Simulation summary

LiPd2 [Fd-3m], neutral Pd-on-Li antisite, 24-atom cell; LDA; density of states within about 0.4 eV of the Fermi level: 0.637 states/eV per atom
hexagonal Ni₂AgIn [P-6m2], Mg_In (9-fold site), substitution level 1/9; r2SCAN; lattice constant a: 5.046 Å; lattice constant c: 8.864 Å; mean distance from the doped site to its 9 nearest neighbours: 2.716 Å; change in volume per atom: -0.294 %
rhombohedral In₆AlAs₆Sb [R3m], V_As× (site 2 of 6), 42-atom supercell, elemental reference states; PBEsol (remark: doubtful: it relaxed to a cell whose proportions differ from the given one's by over 8%); formation energy: 2.24 eV
hexagonal TiNi₂Al [P6₃/mmc], Tl_Al, substitution level 1/8; HSE06; substitution energy: 2.20 eV
tetragonal BaPd₄Ge₄ [I4/m]; SCAN+rVV10; calculated band gap: 0.00 eV
orthorhombic Ba₃Sr₂Ca [Cmmm], Oᵢ×, 24-atom supercell, elemental reference states; PBEsol; formation energy: -5.13 eV
trigonal LiGaPb₂O₆ [P-31m], (10-10) slab, 4.7 Å thick layer; HSEsol; electron affinity: 5.63 eV
hexagonal Ti₄CrAlN₂ [P-6m2], (11-20) slab, 4.4 Å thick layer; PBEsol; magnetic moment: 0.00 μB per atom
tetragonal CuAgO₂ [I4₁22]; PBEsol; volume: 12.4 Å³ per atom; vs observed: CuAgO2 (R-3m): volume 12.39 Å³/atom (diffraction)
Ba2Mg3In4Al [P-4m2], Cd substituting for In (site 3 of 3), 1 in 16; PBEsol; density of states within about 0.4 eV of the Fermi level: 0.457 states/eV per atom
L12 TaRh3 [Pm-3m], V substituting for Rh, 1 in 24; rMS-RPBEl; density of states within about 0.4 eV of the Fermi level: 0.534 states/eV per atom; spin polarisation near the Fermi level: 2.61 %; net spin moment of the cell: 1.065 μB; largest spin moment on one atom: 0.964 μB
cubic IrNiSi [F-43m], (1 1 0) slab, 11.5 Å thick layer; BLYP (remark: doubtful: it includes the strain energy of another functional's geometry); surface energy: 1.37 J/m²